According to r2SCAN+rVV10, Na$_2$Pb$_3$PuSe$_6$ (space group C2/m) has a Na-site V$_{zz}$ of -0.191 ×10²¹ V/m², a η$_Q$(Na) of 0.62, a magnitude of the Na quadrupole coupling constant of 0.479 MHz and a Na NQR frequency ν$_{NQR}$ (highest line) of 0.255 MHz. According to r2SCAN+rVV10, Pb(BF4)Br (space group C2/m) has a c-axis hole effective mass of 0.54 m_e. At the r2SCAN+rVV10 level, InRhI$_6$ (space group C2) shows an In 5s electron count per atom (filled states) of 1.1, a normalized first moment of the occupied In 5s projected density of states about the VBM of -5.81 eV, an In 5p electron count per atom (filled states) of 1.7, a Rh 4d electron count per atom (filled states) of 8.1, a normalized first moment of the occupied Rh 4d projected density of states about the VBM of -2.18 eV and an I 5p electron count per atom (filled states) of 5.1. According to DFT (r2SCAN), Cu$_2$NiGaS$_4$ (space group I-42m) has a theoretical bandgap of 0.0 eV. According to DFT (r2SCAN), Ce3NdPm2N6 (space group C2/m) has a product of resistivity and electron mean free path along the least favourable axis of 39.1 ×10⁻¹⁶ Ω m². According to r2SCAN+rVV10, C$_{15}$H$_5$BBr$_2$Cl$_4$F$_2$N$_2$O (space group P-1) has a Cl 3p electron count per atom (filled states) of 5.0, a normalized first moment of the occupied Cl 3p projected density of states about the VBM of -3.86 eV, a F 2p electron count per atom (filled states) of 5.5 and a normalized first moment of the occupied F 2p projected density of states about the VBM of -4.90 eV. According to DFT (r2SCAN), Fe$_9$Ge (space group C2/m) has a logarithmic volume derivative of the magnetic moment of 0.63 and a bulk modulus −V(∂P/∂V) of 172 GPa. At the r2SCAN+U level, Sr$_2$HfMoO$_6$ (space group P2$_1$/c) shows a mean atomic volume of 13 A^3/atom. According to r2SCAN+rVV10, C$_{10}$H$_9$N$_3$ (space group P-1) has a mean atomic volume of 10 A^3/atom. When it is measured, the volume is 10.40 Å³/atom (200 K, diffraction). According to DFT (r2SCAN), VWRuPt (space group Pmmm) has a B$_0$ of 298 GPa. At the DFT (r2SCAN) level, CaNiGa5 (space group P4/mmm) shows a reflectivity (450 nm) of 65 %, a reflectivity (550 nm) of 68 %, a reflectivity (633 nm) of 66 % and a reflectivity (650 nm) of 67 %. According to DFT (r2SCAN), HfTaCAs (space group P6$_3$mc) has an imaginary part of the interband dielectric function at 3 eV of 13 and an imaginary part of the interband dielectric function at 5 eV of 11. At the r2SCAN+U level, K$_3$Ni$_2$O$_4$ (space group P2$_1$/m) shows a Θ$_{CW}$ of 3.2 K. At the DFT (r2SCAN) level, V$_5$Pd (space group Cmmm) shows a V–V nearest-neighbor distance of 2.47 Å and a first-neighbor distance r(V–Pd) of 2.65 Å. According to DFT (r2SCAN), Ti$_3$AgZn$_4$ (space group Pmmm) has an Ag-site V$_{zz}$ of 6.77 ×10²¹ V/m² and a η$_Q$(Ag) of 0.29. According to DFT (r2SCAN), Al$_2$Sn(BO$_3$)$_2$F$_2$ (space group I4$_1$/amd) has an Al-site V$_{zz}$ of -1.52 ×10²¹ V/m², a η$_Q$(Al) of 0.00, a magnitude of the Al quadrupole coupling constant of 5.39 MHz, an Al NQR frequency ν$_{NQR}$ (highest line) of 1.62 MHz, a Sn-site V$_{zz}$ of -21.0 ×10²¹ V/m² and a η$_Q$(Sn) of 0.32. According to DFT (r2SCAN), La3Cu2Zn (space group P4/mmm) has a wavelength of the reflectance dip of 620 nm and a R at the reflectance dip of 55 %. According to DFT (r2SCAN), nickel trialuminide (NiAl$_3$) (space group P4$_2$/n) has a bare Drude plasma energy of 4.14 eV, a smallest principal Drude plasma energy ħω_p of 3.85 eV, an energy of the lowest plasmon mode of 17.35 eV, a −Re(ε)/Im(ε) at a wavelength of 633 nm of 0.48, a fraction of incident sunlight absorbed by an opaque specimen of 28 % and a T$_{lum}$ (film thickness 10 nm) of 16 %. According to r2SCAN+U, spinel cobalt chromite has a B$_0$ of 198 GPa. Measurements on it find a bulk modulus of 209 GPa (powder, synchrotron XRD in diamond anvil cell). At the DFT (r2SCAN) level, ErCo4B4 (space group P4_2/nmc) shows a B–B nearest-neighbor distance of 1.75 Å, a first-neighbor distance r(Co–B) of 2.03 Å and a first-neighbor distance r(Er–Co) of 2.80 Å. According to DFT (r2SCAN), Sc$_4$ZrRu (space group P4/mmm) has an imaginary part of the interband dielectric function at 3 eV of 13 and an imaginary part of the interband dielectric function at 5 eV of 6.7. At the DFT (r2SCAN) level, TiPt3Ga (space group C2/c) shows an orbital-resolved DOS at E$_F$ for Ti 3d (eV⁻¹ per Ti atom) of 0.76, an orbital-resolved DOS at E$_F$ for Pt 5d (eV⁻¹ per Pt atom) of 0.22, an orbital-resolved DOS at E$_F$ for Ga 4s (eV⁻¹ per Ga atom) of 0.026 and an orbital-resolved DOS at E$_F$ for Ga 4p (eV⁻¹ per Ga atom) of 0.23. According to DFT (r2SCAN), CaZnGeO$_4$ (space group Cmcm) has a magnitude of the Zn quadrupole coupling constant of 19.7 MHz, a Zn NQR frequency ν$_{NQR}$ (highest line) of 5.32 MHz, a Ge-site V$_{zz}$ of 3.79 ×10²¹ V/m², a η$_Q$(Ge) of 0.52, a magnitude of the Ge quadrupole coupling constant of 17.9 MHz and a Ge NQR frequency ν$_{NQR}$ (highest line) of 2.92 MHz. According to DFT (r2SCAN), SrPdP (space group I4$_1$md) has an imaginary part of the interband dielectric function at 0.5 eV of 28, an imaginary part of the interband dielectric function at 0.75 eV of 7.5, an imaginary part of the interband dielectric function at 1 eV of 7.8, an imaginary part of the interband dielectric function at 1.25 eV of 9.1, an imaginary part of the interband dielectric function at 1.5 eV of 8.1 and an imaginary part of the interband dielectric function at 2 eV of 15.